compound & space group & system & theory & remark & result & experiment \\
\hline
α-SrTa2O6 & - & on the r2SCAN structure & r2SCANh & - & calculated Eg 4.66 eV & band gap = 4.4 eV (powder, diffuse-reflection absorption spectroscopy) \\
ilmenite-type CoTiO3 & - & on the r2SCAN+D3 structure & HSE06 & on the structure from r²SCAN+D3 & ε_inf 5.27 & electronic permittivity = 4.08 (ilmenite, single crystal, along c, 300 K, far-infrared reflectivity fit) \\
sylvanite AgAuTe4 & - & - & OFR2 & the same as without the splitting, since it is a metal in OFR2 & maximum Gamma-point phonon wavenumber with the LO-TO correction 171 cm-1 & - \\
NaTl-type LiAl & - & - & vdW-DF2 & - & E_form -0.26 eV/atom & formation enthalpy = -48.1 kJ/mol (298 K) \\
GaN & - & on the r2SCAN structure & LC-ωPBE & - & calculated lowest direct bandgap 8.49 eV & band gap = 3.4 eV (2H) \\
SrBi2O6 & #162 & on the r2SCAN structure & r2SCANh & - & calculated lowest direct bandgap 2.74 eV & - \\
Ca4LaO(BO3)3 & Cm & - & r2SCAN+D3 & - & unit-cell parameter a 8.121 angstrom; unit-cell parameter b 15.989 angstrom; cell length c 3.614 angstrom; ∠(a, c) 101.39 degrees & a = 8.168, b = 16.081, c = 3.63 Å (X-ray diffraction, on the paper's own axes) \\
K3Nb2AsSe11 & #9 & on the r2SCAN+rVV10 structure & r2SCAN0 & - & calculated lowest direct bandgap 2.82 eV & - \\
Mo & Im-3m & - & SCAN & - & unit-cell parameter a 3.144 angstrom & a = 3.15 Å \\
Sr2SnSe5 & #18 & - & B3LYP & - & unit-cell parameter a 12.301 angstrom; unit-cell parameter b 17.192 angstrom; cell length c 8.934 angstrom & a = 12.028, b = 16.541, c = 8.611 Å (293 K, diffraction, on the paper's own axes) \\
cubic BaZrO3 & Pm-3m & - & MACE-MPA-0 (a learned potential that was trained on PBE), at its own relaxed structure and not DFT's & - & V/N 15.4 Å³ per atom & volume = 14.73 Å³/atom (diffraction) \\
Th2Se5 & #60 & - & MS2 & - & V/N 24.0 Å³ per atom & volume = 24.07 Å³/atom (diffraction) \\
C & Fd-3m & - & PET-OMAD, harmonic, on a structure that the potential relaxed and DFT didn't & the same as without the splitting, since it has no polar mode & maximum Gamma-point phonon wavenumber with the LO-TO correction 1279 cm-1 & zone-centre LO phonon = 1332 cm⁻¹ (diamond) \\
CsBi3Se5 & #62 & - & r2SCANh & - & calculated lowest direct bandgap 1.79 eV & - \\
CeWO4Cl & Pc & - & PBE0 & - & V/N 15.9 Å³ per atom & volume = 15.78 Å³/atom (298 K, diffraction) \\
CuAu-I-type MnPt & - & - & vdW-DF3-opt2 & - & unit-cell parameter a 2.782 angstrom; cell length c 3.692 angstrom & a = 2.827 Å (β1, primitive tetragonal, 50 at.% Pt, c/a = 1.298, X-ray diffraction) \\
P2Se5 & #14 & on the r2SCAN+rVV10 structure & PBEsol-1/2 & - & calculated lowest direct bandgap 1.24 eV & - \\
Ni2NbSn & #225 & - & PBE+D3 & - & E_form -0.24 eV/atom & - \\
CsBa2SnS4Cl & #14 & - & HSE06+D3 & - & unit-cell parameter a 9.884 angstrom; unit-cell parameter b 8.741 angstrom; cell length c 12.367 angstrom; ∠(a, c) 90.74 degrees & - \\
kyawthuite (BiSbO4) & - & - & revPBE+D3 & - & unit-cell parameter a 12.061 angstrom; unit-cell parameter b 4.952 angstrom; cell length c 5.491 angstrom; ∠(a, c) 106.36 degrees & b = 4.889 Å (powder XRD, on the paper's own axes) \\
LaB4 & #127 & - & BLYP & - & unit-cell parameter a 7.377 angstrom; cell length c 4.233 angstrom & a = 7.323, c = 4.181 Å (tetragonal) \\
B2 TiCo & #221 & - & vdW-DF2 & - & C33 227 GPa; C44 58.3 GPa; C66 58.3 GPa & C44 = 68 GPa (rectangular parallelepiped resonance) \\
α-GaF3 & - & - & RPBE & - & unit-cell parameter a 5.247 angstrom; cell length c 13.390 angstrom & a = 5, c = 12.97 Å (VF3 type) \\
theta-Fe3C & - & - & r2SCAN & - & unit-cell parameter a 5.176 angstrom; unit-cell parameter b 6.511 angstrom; cell length c 4.588 angstrom & a = 5.085, b = 6.736, c = 4.514 Å (4 K, diffraction, on the paper's own axes) \\
Laves phase CsBi2 & - & - & vdW-DF2 & - & unit-cell parameter a 10.151 angstrom & a = 9.746 Å (C15) \\
YRh2 & Fd-3m & - & r2SCAN & - & unit-cell parameter a 7.499 angstrom & a = 7.488 Å (C15 Cu2Mg type) \\
rutile GeO2 & #136 & - & r2SCAN & - & unit-cell parameter a 4.416 angstrom; cell length c 2.877 angstrom & a = 4.396 Å (298 K, X-ray powder diffraction) \\
wurtzite CdSe & - & - & RPBE & - & unit-cell parameter a 4.445 angstrom; cell length c 7.254 angstrom & a = 4.3, c = 7.002 Å (wurtzite) \\
Ba2TiGe2O8 & #35 & - & HSEsol & - & calculated lowest direct bandgap 5.68 eV & - \\
La3LuSe6 & #58 & - & AM05 & - & E_form -1.97 eV/atom & - \\
BaCuSF & P4/nmm & on the r2SCAN structure & HSE06 & - & calculated Eg 2.76 eV & optical gap = 3.2 eV (at about 300 K) \\
Y-124 (Ba2YCu4O8) & - & - & BEEF-vdW & - & C33 160 GPa; C44 8.4 GPa; C66 47.9 GPa & - \\